Simulation summary

According to PET-OMAD-S (machine-learned potential), Ga$_2$MgSc$_3$ in P4/mmm, #123 has a Hill shear modulus of 32.74 GPa, a Young's modulus E in the Hill approximation of 83.63 GPa, a C$_{11}$ of 89.79 GPa, a C$_{12}$ of 53.28 GPa, a C$_{13}$ of 55.43 GPa and a C$_{33}$ of 65.22 GPa.
At the hybrid DFT (HSE06) level, HfSeH2 in I4mm shows a calculated energy gap of 1.1 eV.
According to DFT (r2SCAN), AlZnBa$_4$ in P4/mmm, #123 has an atomic volume of 45 Å^3/atom.
At the DFT (r2SCAN) level, ordered GeS$_{0.5}$Se$_{0.25}$Te$_{0.25}$ in C2/m, #12 shows an atomic volume of 22 Å^3/atom.
According to rVV10, NbMo3Se2Te6 in P3m1 has a formation energy of -0.3 eV atom⁻¹.
At the DFT (r2SCAN) level, Bi$_2$CuRuO$_6$ in R3, #146 (remark: not the ground state; doubtful: this method may have relaxed the cell to another structure than the given one) shows a bulk modulus K of 102 GPa.
At the DFT (r2SCAN) level, HgPbMg$_2$Te$_4$ in P3m1, #156 (remark: without LO-TO splitting) shows a top zone-centre optical mode of 249 cm-1.
According to DFT-PBEsol, NiFrH in Cmcm, #63 has a formation energy of 0.1 eV atom⁻¹.
According to BEEF-vdW, Sr$_3$Ba$_3$As$_2$PBr$_3$ in Cm, #8 (+2.4% biaxial strain parallel to (010)) has a calculated energy gap of 1.5 eV.
According to hybrid DFT (HSE06), LaCu5F8 in I-4m2 (remark: doubtful: two programs disagree under PBEsol) has an atomic volume of 16 Å^3/atom.
At the PBEsol on HSE06 bands+SOC level, AlGaInN$_3$ in P3m1, #156 ([0001] axis strained uniaxially by +2%) shows an orientation-averaged electron mobility at 300 K of 1379 cm²/(V s), a μ$_n$ (∥ stress, 300 K) of 1593 cm²/(V s), an average electron mobility perpendicular to the stress at 300 K of 1273 cm²/(V s), a p-type carrier mobility at 300 K (orientational average) of 27.53 cm²/(V s), a μ$_h$ along the stress axis at 300 K of 2.088 cm²/(V s) and a 300 K mobility of holes averaged over directions perpendicular to the stress of 40.25 cm²/(V s).
According to rVV10, tetradymite-type Sb$_2$SeTe$_2$ in R$\bar{3}$m, #166 (under an applied pressure of 4 GPa) has a calculated energy gap of 0.0 eV. Measurements on Sb2SeTe2 (R-3m) at ambient pressure find a band gap of 0.34 eV (296 K, optical transmission).
According to DFT-PBEsol, K2ScO6Cl in Fm-3m has a calculated energy gap of 0.4 eV.
At the DFT (r2SCAN) level, Pb2Sn2Se2TeS in Cm (+1.6% uniaxial strain along [010], other dimensions held) (remark: without LO-TO splitting) shows a top zone-centre optical mode of 178 cm-1.
According to BLYP, ReMoSi in P$\bar{6}$2m, #189 has a calculated energy gap of 0.0 eV.
At the HISS level, AgCuGa2Te3S in Cm (-1.5% biaxial strain in the (001) plane) shows a calculated E$_g$^dir of 1.075 eV, a strain energy of 2.855 meV per atom and a half-trace of the in-plane stress tensor (compression negative) of -1.172 GPa.
At the rVV10 level, HfSnSe2Te2 in P-3m1 shows an atomic volume of 29 Å^3/atom.
At the DFT (r2SCAN) level, Sn$_2$Ag in C2/m, #12 shows a density of states within about 0.2 eV of the Fermi energy of 0.388 states/eV per atom.
According to PET-OMat-S (machine-learned potential), wurtzite CdS in P63mc (-1% uniaxial strain along [1-100]) has a direction-averaged lattice contribution to the thermal conductivity at 300 K of 14.70 W m-1 K-1, a κ$_{ph}$(300 K) perpendicular to the c axis of 14.09 W m-1 K-1, a lattice thermal conductivity κ$_L$ along c at 300 K of 15.92 W m-1 K-1 and a lattice thermal conductivity (κ$_{xx}$ + κ$_{yy}$ + κ$_{zz}$)/3 at 300 K with one isotope per element of 15.41 W m-1 K-1. Measurements on unstrained CdS (P63mc) find a thermal conductivity of 20 W/(m K) (300 K, approximate). Measurements on unstrained CdS (greenockite, P63mc) find a thermal conductivity of 14 W/(m K) (in the basal plane). Measurements on unstrained CdS (wurtzite, P63mc) find a thermal conductivity of 0.2 W/(cm K) (along c).
At the PBEsol+D3(BJ) level, AlGa$_2$PAs$_2$ in Imm2, #44 shows a hole effective mass m$_h$* harmonically averaged over directions of 0.173 mₑ.
At the hybrid DFT (HSE06) level, AlNb$_2$C in R$\bar{3}$m, #166 ((0001) biaxial strain, ε$_∥$ = +3%, ε$_⊥$ = 0) shows a lowest zone-center optical phonon frequency (negative if imaginary) of 156.2 cm-1.
According to MACE-MPA-0 (machine-learned potential), AlGa$_4$N$_4$As in I$\bar{4}$m2, #119 (remark: doubtful: it relaxed to a cell whose proportions differ from the given one's by over 8%) has a bulk modulus K of 104 GPa.
At the hybrid DFT (HSE06) level, BiSbO$_3$ in Pna2$_1$, #33 ([100] axis strained uniaxially by -3%) shows a calculated E$_g$^dir of 3.464 eV.
According to TASK, CsMgAs in C2/m has a hole effective mass m$_h$* harmonically averaged over directions of 0.693 mₑ.
At the MGGAC level, CaAuZn2Sn in I4mm shows a density of states within about 0.2 eV of the Fermi energy of 0.392 states/eV per atom.
According to PET-OMat-S+D3(BJ) (machine-learned potential), LiSbSe$_2$ in R$\bar{3}$m, #166 has a lowest zone-center optical phonon frequency (negative if imaginary) of 58.49 cm-1.
According to DFT-PBEsol, FeN$_2$ in Pnnm, #58 has a density of states within about 0.2 eV of the Fermi energy of 0.793 states/eV per atom, a spin polarization near E$_F$ of -20.61 % and a largest single-site spin moment (m$_{max}$) of 0.068 μB.
At the HSE12s level, Ag$_2$CaSe$_2$ in P$\bar{3}$m1, #164 (keeping the SrAg$_2$Se$_2$ lattice) shows a calculated E$_g$^dir of 1.535 eV.
At the PET-OMAD-S+D3(BJ) (machine-learned potential) level, Zn$_4$PbSSe$_4$ in I$\bar{4}$m2, #119 (remark: without LO-TO splitting) shows a top zone-centre optical mode of 300 cm-1.
According to MACE-MPA-0+D3(BJ) (machine-learned potential), Lu$_4$Ba$_3$O$_9$ in R3, #146 has a formation energy of -3.5 eV atom⁻¹.
At the DFT-PBEsol level, FeLaBaO$_4$ in I4mm, #107 (remark: doubtful) shows a formation energy of -2.5 eV atom⁻¹.
At the HSE06+BSE level, CaOBr in C2/m, #12 shows a lowest direct exciton binding energy of 2.930 eV and an energy of the lowest optically active exciton of 4.240 eV.